compound	space group	case	functional	remark	work function [eV]	experiment
VTaSi(001) surface	Pnma	7.8 Å film	DFT-r2SCAN	-	4.44	-
Ga3MnY2(10-10) surface	P63/mmc	9.5 Å film	DFT-PBEsol	-	3.08	-
Fe2LaSi(11-20) surface	R3m	3.9 Å film	HSE12s	doubtful	3.77	-
FeIr5	Cm	(010) surface, 6.8 Å film	HSE12s	doubtful	4.58	-
Pt3Ir(111) surface	Pm-3m	13.5 Å film	DFT-r2SCAN	-	5.70	-
CaAg2TeSe4	Imma	(110) surface, 8.5 Å film	DFT (LDA)	-	5.04	-
Y2PdGe2	P4/mbm	(100) surface, 10.1 Å film	DFT-PBEsol	-	3.32	-
Mg3Au2Ag2	R-3m	(0001) surface, 13.4 Å film	DFT-HSE06	doubtful	3.71	-
Ga2La5(010) surface	Ibam	15.0 Å film	DFT-r2SCAN	-	2.54	-
Cu2RhBa(11-20) surface	R-3m	6.4 Å film	DFT-HSE06	-	3.09	-
ThOsSi3	I4mm	(100) surface, 8.4 Å film	DFT-r2SCAN	-	4.11	-
BiFr3	-	(110)-cut slab, about 10 Å thick, with Li for the outermost Fr	DFT-PBEsol	-	2.94	-
Al2RhLa	-	(001)-cut slab, about 11 Å thick (on the ordered crystal's own axes), with Ga for the outermost Al	DFT-r2SCAN	-	4.08	-
In4GaP2As3	C2	(100) surface, 4.7 Å film	DFT-PBEsol	-	4.25	-
NiCuAl	Cmcm	(001) surface, 7.6 Å film	DFT (LDA)	-	4.93	-
AlZnBaSi2(100) surface	I-4m2	4.4 Å film	MS0	-	3.25	-
IrCr(101) surface	P4/mmm	6.4 Å film	DFT-r2SCAN	doubtful	4.73	-
Pd2SrGe2(100) surface	I4/mmm	4.4 Å film	DFT-r2SCAN	-	3.66	-
NiVSi(010) surface	Pnma	7.0 Å film	BEEF-vdW	-	4.81	-
Sr2MgSn	Fm-3m	(110) surface, 11.3 Å film	HISS	doubtful	2.83	-
Zr2TaMoC4	R3m	(11-20) surface, 6.4 Å film	DFT-PBEsol	-	3.71	-
Nb2HfSi2(100) surface	P4/mbm	3.4 Å film	DFT (LDA)	-	4.42	-
Mg2RhAu	P4/mmm	(110) surface, 11.4 Å film	DFT-r2SCAN	-	4.36	-
AlZnZr2(010) surface	Amm2	10.1 Å film	HSE12s	-	3.27	-
MgPdGa	-	(10-10) film, about 8 Å thick (on the ordered crystal's own axes)	DFT-PBEsol	-	4.27	-
RuLaSi2(010) surface	P21/m	10.2 Å film	DFT-HSE06	-	3.64	-
Ga2InPtLa(100) surface	P4/nmm	8.8 Å film	optB86b-vdW	-	4.12	-
Cu3Ir(100) surface	P4/nmm	8.0 Å film	DFT-PBEsol	-	4.79	-
Ni2PtSi4(11-20) surface	R-3m	5.5 Å film	SCAN+rVV10	-	5.07	-
γ-MnO2(001) surface	C2/m	10.5 Å film	DFT-PBEsol	not the ground state; doubtful	6.66	MnO2 (β, P42/mnm): work function 5.38 eV (pyrolytic, n-type, high vacuum after heat treatment)
alpha-FeSi2(001) surface	-	10.2 Å film	TM	-	5.53	FeSi2 (Cmce): work function 4.7 eV (film, ultraviolet photoelectron spectroscopy)
tetragonal U3Si(101) surface	-	7.3 Å film	DFT-r2SCAN	-	3.35	-